DFT results

* moganite (SiO2) (C2/c), -1.5% biaxial strain in the (100) plane: PBEsol E_strained − E_unstrained 0.880 meV atom⁻¹, direction-averaged in-plane stress σ_ip (positive for tension) -0.753 GPa
* In4SnGeS2 (#82): OFR2 formation energy per atom -0.3 eV atom⁻¹
* SiC (Imm2), +2.25% biaxial strain in the (010) plane: Tersoff (force field) (remark: doubtful: it relaxed to a cell whose proportions differ from the given one's by over 8%) volume per atom 11 Å^3/atom; vs expt.: unstrained SiC (27-layer polytype, R3m): volume = 10.34 Å³/atom (diffraction)
* ZnY2ScC (#123): LDA (remark: doubtful: it includes the strain energy of another functional's geometry) formation energy per atom -0.3 eV atom⁻¹
* TaW2Mo5 (#139): EAM (force field) K_0 277 GPa
* ordered Cd0.5Zn0.5Te (#156): HSE06 theoretical minimum direct band gap 1.658 eV
* ScRh2Si2 (#139): PBEsol K_0 178 GPa
* MgZnSeTe (#24), at p = 8 GPa: LDA volume per atom 24 Å^3/atom
* ZnIn4Sb4S (#160): PET-OMat-S (machine-learned potential) lowest optical phonon frequency at Γ (imaginary shown as negative) -35.11 cm^-1
* CaAlAs (I4/mmm): PET-OMAD-S (machine-learned potential) volume per atom 21 Å^3/atom
* AuMnS2 (#166): r²SCAN (remark: doubtful: it relaxed to a cell whose proportions differ from the given one's by over 8%) volume per atom 20 Å^3/atom
* ordered PbSe0.8Te0.2 (#139): PBEsol volume per atom 29 Å^3/atom
* Al2BAs3 (#119), at p = 8 GPa: rSCAN theoretical minimum direct band gap 1.158 eV
* BeZn2SeTeS (#8): LDA hole effective mass (harmonic mean over directions) 0.298 m_e
* MoB3 (R-3m), +2.4% biaxial strain in the (0001) plane, other dimensions held: CHGNet 0.3.0 (machine-learned potential) E_strained − E_unstrained 16.12 meV atom⁻¹, direction-averaged in-plane stress σ_ip (positive for tension) 11.18 GPa
* MgCdZn2Se4 (#38): PBEsol formation energy per atom -0.8 eV atom⁻¹
* AlAsS4 (#82): TM volume per atom 23 Å^3/atom
* CoNi3Si8 (#221), [110] axis strained uniaxially by -2.25%: SCAN density of states within about 0.4 eV of the Fermi energy 0.149 states/eV per atom
* ordered HgTe0.75Se0.25 (#215): PET-OMat-S (machine-learned potential) formation energy per atom -0.2 eV atom⁻¹
* In2Al3As5 (R3m): PBEsol lowest optical phonon frequency at Γ (imaginary shown as negative) 34.47 cm^-1
* Ga3Al2BAs6 (P3m1): PBEsol K_0 76 GPa
* ordered MoTe0.5Se1.5 (#12): r²SCAN+D3(BJ) average distance from Te to its 3 nearest neighbors 2.702 Å
* Mg2Si2P2SbAs (#1): r²SCAN (remark: doubtful) static ε_r 11
* SrZn5 (#191): SOGGA11 formation energy per atom -0.2 eV atom⁻¹